Calculated properties

Task: estimate the revPBE result for tetragonal TiTaO4 (I-4m2) (uniaxial ε_[100] = +2%, ε_⊥ = 0).
Answer: magnetic moment 0.13 Bohr magnetons per atom

Q: What does PBE give for L11 PtCu (R-3m) (+2% biaxial strain in the (0001) plane, other dimensions held)?
A: The electronic density of states near the Fermi level (within about 0.2 eV) is 0.477 states/eV per atom, the Fermi velocity averaged over the Fermi surface is 6.706 10⁵ m/s and the mean in-plane stress σ_∥ (positive = tensile) is 8.072 GPa.

Task: estimate the r²SCAN result for grattarolaite (Fe3PO7) ((0001) plane strained biaxially by -2.25%) (remark: not the ground state; without LO-TO splitting).
Answer: highest phonon wavenumber at q = 0 (without LO–TO splitting) 1056 cm-1

Task: estimate the PET-MAD-S 1.6 (machine-learned potential) result for hexagonal Nb4VC2N3 (P-6m2).
Answer: elastic stiffness coefficient c44 143.8 GPa

Experiment gives GaAl3O6 (alloy, R-3c) a band gap of 7.88 eV (film, XPS energy-loss onset).
Q: What does PBEsol give for rhombohedral GaAl3O6 (R3) (+3% uniaxial deformation along [0001])?
A: The theoretical energy band gap is 4.56 eV.

Task: estimate the PBE0@PBE result for trigonal InGa3TeSe3 (P3m1) ((0001) plane strained biaxially by -1.6%).
Answer: theoretical minimum direct band gap 2.034 eV

Task: estimate the LDA result for Sc2YN3 (Immm).
Answer: volume 11.9 Å^3/atom

Task: estimate the PBE result for MnCoNi6 (C2/m) (+1% biaxial strain in the (001) plane).
Answer: electronic density of states near the Fermi level (within about 0.2 eV) 1.310 states/eV per atom, spin polarization around the Fermi energy -65.46 %, highest spin moment of any atom 3.296 Bohr magnetons, total energy per atom referenced to zero strain 1.957 meV per atom and mean in-plane stress σ_∥ (positive = tensile) 2.775 GPa

Task: estimate the PBEsol result for trigonal MgZn5Se3Te3 (P3m1).
Answer: elastic stiffness coefficient c13 31.35 GPa, elastic stiffness coefficient c33 100.3 GPa, elastic stiffness coefficient c44 17.06 GPa, Hill-averaged Poisson ratio 0.319, polycrystalline P-wave velocity 3.972 km s⁻¹ and isotropic aggregate V_S 2.050 km s⁻¹

Task: estimate the PBEsol result for elpasolite Cs2KInF6.
Answer: volume 19.6 Å^3/atom

Measurements on SnO2 (P42/mnm) find a volume of 11.91 Å³/atom (diffraction).
Task: estimate the PBEsol result for orthorhombic SnO2 (Imma).
Answer: volume 21.6 Å^3/atom

Task: estimate the PBE result for orthorhombic Cu6ZnBi (Pmm2).
Answer: electronic density of states near the Fermi level (within about 0.2 eV) 0.284 states/eV per atom

Task: estimate the r²SCAN result for tetragonal LaGaGe (I41md).
Answer: electronic density of states near the Fermi level (within about 0.2 eV) 0.319 states/eV per atom

Q: What does PBEsol give for hexagonal K5CuSe3 (P-62m) ((0001) plane strained biaxially by -1.5%)?
A: The lattice parameter along the a axis is 8.510 angstrom, the c is 4.842 angstrom, the crystal density is 2.712 g/cc, the avg. NN distance r_NN is 2.842 angstrom, the shortest center-to-vertex distance in the Se coordination polyhedron is 2.376 angstrom and the largest Se–ligand distance in the first coordination shell is 2.376 angstrom.

Task: estimate the PBEsol result for K2CoI4 (P21/m) (+1.6% biaxial strain in the (001) plane, other dimensions held).
Answer: avg. NN distance r_NN 2.826 angstrom, shortest center-to-vertex distance in the Co coordination polyhedron 2.538 angstrom and largest Co–ligand distance in the first coordination shell 2.545 angstrom

Task: estimate the PBEsol+D3(BJ) result for tetragonal RbAgS (P4/nmm).
Answer: conduction-band effective mass 0.19 mₑ